DFT results

[r2SCAN] FeNi2 in Cmcm, (001) surface, 3.5 Å film: mean density of states in a window of roughly ±0.2 eV centred on E_F = 1.110 states/eV per atom, spin polarisation in the vicinity of the Fermi level = -70.60 %, maximum atom-resolved spin moment = 3.285 μ_B
[r2SCAN] Hf3Ti5N8 in R-3m, O substituting for N (site 3 of 4), 12.5% O: mean density of states in a window of roughly ±0.4 eV centred on E_F = 0.398 states/eV per atom
[rVV10] 4Hb-TaS₂, Sb replacing S (Sb_S) (site 1 of 2), 1 in 24: mean density of states in a window of roughly ±0.4 eV centred on E_F = 0.548 states/eV per atom
[HSE06] Ga₃Al₄P₇ in R3, #146: calculated largest eigenvalue gap in the neighborhood of the Fermi level = 2.285 eV, calculated occupied-unoccupied gap = 2.285 eV
[r2SCAN] CuBC₄N₄ in P4̄3m, #215: cell parameter a = 5.387 Å [measured: a = 5.431 Å (X-ray diffraction)]
[r2SCAN] V3PO7, (11-20) film, about 8 Å thick (on the ordered crystal's own axes), with Mn for the outermost V: net spin moment = 0.7 Bohr magnetons per atom
[DD-r²SCANH] RbKMn₂Cl₆ in Cmmm, #65: net spin moment = 1.0 Bohr magnetons per atom
[r2SCAN] AlB2-type ZrB₂ in P6/mmm, #191, Al replacing B (Al_B), 1 in 16: cell parameter a = 3.228 Å, c = 3.577 Å, mean dopant-site bond length (CN = 3) = 2.016 Å, ΔV/V (per-atom volumes) = 4.623 %
[PET-OMAD-S (machine-learned potential)] NaSr₄B₃N₆ in Im3̄m, #229: formation energy from the elements = -1.1 eV atom⁻¹
[r2SCAN] Sc₂RhPd in P4/mmm, #123: V/N = 17 Å³/atom
[PBEsol] Ca₃PdGe₃ in Cmcm, #63, neutral C interstitial defect (Cᵢ), 28-atom cell: mean density of states in a window of roughly ±0.4 eV centred on E_F = 0.368 states/eV per atom
[HSEsol] Cd2HgZnS4 in P-4m2, neutral Zn-on-Hg antisite, 32-atom cell: calculated largest eigenvalue gap in the neighborhood of the Fermi level = 1.717 eV, calculated occupied-unoccupied gap = 1.717 eV
[r²SCAN+SOC] Rb4BeP2 in R-3m, (11-20) surface, 8.6 Å film (remark: doubtful: it includes the strain energy of another functional's geometry): surface energy γ = 0.3 J m-2
[SCAN+rVV10] La₃ZnN in R3̄c, #167, (112̄0) surface, 14.1 Å film: vacuum work function = 2.3 eV
[r2SCAN] Ni₄ZnAl in C2/m, #12, (100) surface, 15.3 Å film: vacuum work function = 4.4 eV
[HSE03] VNi₂Te₃ in P2₁/m, #11, 2D sheet, 2 layers: calculated bandgap = 0.0 eV
[r2SCAN] Y₂Pd₃RhGe₄ in C222, #21, Cu replacing Pd (Cu_Pd) (4-fold site), 1 in 9: cell parameter a = 5.849 Å, lattice parameter b = 5.912 Å, c = 10.40 Å, mean dopant-site bond length (CN = 4) = 2.412 Å, ΔV/V (per-atom volumes) = -0.113 %
[HSE06] MgY2Sc in P4mm, (110) surface, 14.9 Å film: calculated bandgap = 0.0 eV
[EAM (force field)] Co₄NiAl₃ in R3m, #160, (112̄0) surface, 5.2 Å film: surface energy γ = 2.7 J m-2
[LDA] Ge4C, (11-20) film, about 7 Å thick ({110} on the underlying cubic axes), with Sn for the outermost Ge (remark: doubtful): mean density of states in a window of roughly ±0.2 eV centred on E_F = 0.341 states/eV per atom
[r²SCAN+SOC] CoSn₂ in I4/mcm, #140, Ti replacing Sn (Ti_Sn), 1 in 16: mean density of states in a window of roughly ±0.4 eV centred on E_F = 0.524 states/eV per atom
[HSE12s] Ca₂Ir₂In in P4/mbm, #127, (100) surface, 10.3 Å film: mean density of states in a window of roughly ±0.2 eV centred on E_F = 0.374 states/eV per atom
[PBEsol] La₄PSeS₂ in I4̄m2, #119: bulk modulus B = 84 GPa
[PBEsol] BaCu in R3̄m, #166, (112̄0) surface, 4.4 Å film: vacuum work function = 2.6 eV [measured: BaCu (P63/mmc): work function 2.5 eV]
[PET-MAD-S 1.6 (machine-learned potential)] HfWSi₂C₄ in P3m1, #156, (112̄0) surface, 6.4 Å film: surface energy γ = 1.9 J m-2
[PBEsol] MgSnP in P4/nmm, #129, (100) surface, 17.5 Å film: mean density of states in a window of roughly ±0.2 eV centred on E_F = 0.236 states/eV per atom
[LDA] Y2H2BrI3 in P3m1, neutral Li interstitial, 32-atom cell, from the pure elements (remark: doubtful: it includes the strain energy of another functional's geometry): defect formation enthalpy ΔH_f = 0.3 eV
[PBE0] In₃Ga₂P₂As₃ in Cm, #8: calculated bandgap = 1.2 eV
[OFR2] Sr₂GeO₄ in Fddd, #70 (remark: doubtful: it includes the strain energy of another functional's geometry): formation energy from the elements = -2.6 eV atom⁻¹
[PBEsol] Sc₃Co₂Ni₇ in C2/m, #12: cell parameter a = 8.207 Å, lattice parameter b = 4.738 Å, c = 8.308 Å
[vdW-DF2] La3Pd in Cmcm, neutral La-on-Pd antisite, 24-atom cell, Pd-rich (remark: doubtful: it includes the strain energy of another functional's geometry): defect formation enthalpy ΔH_f = 3.8 eV
[HISS] BiInS₃ in Pnma, #62, (001) surface, 19.5 Å film: calculated bandgap = 2.7 eV [measured: BiInS3 (Pnma): band gap 1.3 eV (film, 500 nm, optical absorption)]